First-principles data

## ordered In₀.₅Al₀.₅P in R3m, (0001)-plane biaxial strain: +2%
PET-OMat-S (machine-learned potential) results
volume per atom: 24 Å³ per atom

## CoNiSn₈ in C222
MACE-MPA-0 (machine-learned potential) results
volume per atom: 23 Å³ per atom

## BeO in P4₂/mnm
DFT (r2SCAN) results
volume per atom: 7 Å³ per atom
observed: volume = 6.97 Å³/atom (diffraction)

## BaSrHf2O6 in P4/mmm, +2% uniaxial strain along [010]
DFT (r2SCAN) results
volume per atom: 14 Å³ per atom

## Fe₄Co₃Ni in I4/mmm, (100)-plane biaxial strain: -2.4%
DFT (PBE) results
volume per atom: 11 Å³ per atom

## TaPbSe₂ in P-6m2, pressurized to 2 GPa
DFT (PBEsol) results
volume per atom: 23 Å³ per atom
observed: TaPbSe2 (P-6m2) at ambient pressure: volume = 23.96 Å³/atom (diffraction)

## Ti₂CN in R-3m, (0001)-plane biaxial strain: +1.5%
DFT (LDA) results
volume per atom: 10 Å³ per atom

## RbPF₆ in R-3
DFT (r2SCAN) results
remark: doubtful: two programs disagree under PBEsol
volume per atom: 14 Å³ per atom

## HfZrGe₂O₈ in I-4, (001)-plane biaxial strain: -2%
SevenNet-0 (machine-learned potential) results
volume per atom: 10 Å³ per atom

## Al₄N₃P in P3m1
PET-OMat-S (machine-learned potential) results
volume per atom: 13 Å³ per atom

## Ru₃Co₂NiAl₆ in Cmmm
DFT (PBEsol) results
volume per atom: 12 Å³ per atom

## zinc-blende FeN in F-43m, at 6 GPa
DFT (r2SCAN) results
remark: doubtful
volume per atom: 9 Å³ per atom
observed: FeN (F-43m) at ambient pressure: volume = 9.99 Å³/atom (diffraction)

## BaAl₂ZrO₆ in P4/mmm
DFT (PBE) results
volume per atom: 11 Å³ per atom

## ordered Mg₀.₅Cd₀.₅Se in P3m1
PET-MAD-S 1.6 (machine-learned potential) results
volume per atom: 28 Å³ per atom

## Sr₂MnGa₃As₄ in P2/m
DFT (PBE) results
volume per atom: 25 Å³ per atom

## Ti₂CdN₂ in P4mm, pressurized to 10 GPa
DFT (PBEsol) results
volume per atom: 14 Å³ per atom